YHfN2 in R-3m, (10-17) face by r2SCAN -> surface formation energy 1.83 J m-2
Ti3AlN in Pm-3m by r2SCAN -> mass per unit volume 4.41 g/cm3, E_hull (compound itself excluded from the hull) 54 meV per atom, cohesion energy 5.52 eV/atom, electronic DOS g(EF) 0.78 per eV per atom
Ni3In2Ge in P6/mmm, (10-11) face, slab: large by RPBE -> H adsorption energy (RPBE) -0.02 eV, Cl adsorption energy (RPBE) -0.78 eV, DFT-RPBE ΔΔE_ads(H − Cl) 0.76 eV
FeB-type TiSi in Pnma, (210) surface by r2SCAN (remark: on (210), C next to Ti, H to Si and Ti) -> r²SCAN barrier height Eb for dissociative chemisorption of gaseous CH4 1.08 eV, kinetic barrier to dissociation of surface-bound CH4 with the r2SCAN meta-GGA 1.24 eV, transition-state energy ETS for dissociative adsorption of CH4 (r²SCAN) 1.08 eV, r²SCAN co-adsorption energy of adjacent CH4 fragments 0.81 eV
Ni5Cu6Ga in P6_3 by r2SCAN -> mass per unit volume 9.26 g/cm3, E_hull (compound itself excluded from the hull) 37 meV per atom, cohesion energy 4.18 eV/atom, electronic DOS g(EF) 0.61 per eV per atom
HgS in I4_132 by r2SCAN+rVV10 -> modulus of elasticity in shear 13 GPa, tensile modulus 35 GPa
InGeSe3 in P-31m by r2SCAN -> ε_elec from r2SCAN 8.21
Bi2In13Se21 in P-3 by r2SCAN+rVV10 -> mass per unit volume 6.33 g/cm3, E_hull (compound itself excluded from the hull) 13 meV per atom, cohesion energy 3.30 eV/atom, electronic DOS g(EF) 0.18 per eV per atom
Sc5SbTe5 in C2/m by r2SCAN+rVV10 -> modulus of elasticity in shear 38 GPa, tensile modulus 94 GPa
Na2LiBiO4 in P2/c by an optimally tuned hybrid with spin-orbit coupling -> calculated Eg 3.43 eV
CaAl3 in P6_3/mmc by r2SCAN -> mass per unit volume 2.47 g/cm3, E_hull (compound itself excluded from the hull) 12 meV per atom, cohesion energy 3.47 eV/atom, electronic DOS g(EF) 0.42 per eV per atom
Lu2C in P-3m1 by r2SCAN+D4 (remark: the magnetic order is undecided) -> largest local moment 0.02 μB, μ0M 0.05 T, unsigned degree of spin polarisation at EF 47 %
CsBaI3 in Pnma by HSE06 -> calculated Eg 5.11 eV
Li2(NH3)Te in P2_1/c by G₀W₀@r2SCAN (with r2SCAN's spin-orbit coupling added) -> calculated Eg^dir (G0W0+SOC) 4.31 eV, calculated energy of the minimum direct gap above Eg in G₀W₀ with SO coupling 0.00 eV
Nb2C in P-3m1, (01-12) surface by r2SCAN -> surface formation energy 2.70 J m-2
Zr8B5AsN4 in P63/mmc, rich: N by r2SCAN -> surface energy of the most stable facet and termination in the N-rich limit 1.82 J m-2, work function of the most stable termination of the lowest-energy surface in the N-rich limit 5.65 eV
Rb6OCl4 in R-3c by r2SCAN -> bulk modulus B 15 GPa
CoPtO2 in R-3m by r2SCAN+U -> calculated Eg 0.00 eV; vs lab value: band gap = 0 eV (delafossite 3R, metallic, no gap)
Zn3MoO6 in P-42_1m by r2SCAN+rVV10 -> bulk modulus B 132 GPa
YBiTe in P4/nmm, hydrogen at an interstitial site by r2SCAN -> volume occupied by a single inserted H atom 6.3 Å3, H-induced change in net cell magnetic moment (one atom added) 0.00 μB
alpha-VTeO4 in P21/c by r2SCAN+U+rVV10 -> mass per unit volume 5.19 g/cm3, E_hull (compound itself excluded from the hull) 15 meV per atom
LaSc18Hf5N24 in I4/mmm by r2SCAN -> volume per atom 11.7 Å^3/atom
BiAsO3 in P2_1/c by r2SCAN -> calculated direct band gap 3.58 eV
NaHf8BeTe4 in I-4 by r2SCAN+rVV10 -> volume per atom 25.3 Å^3/atom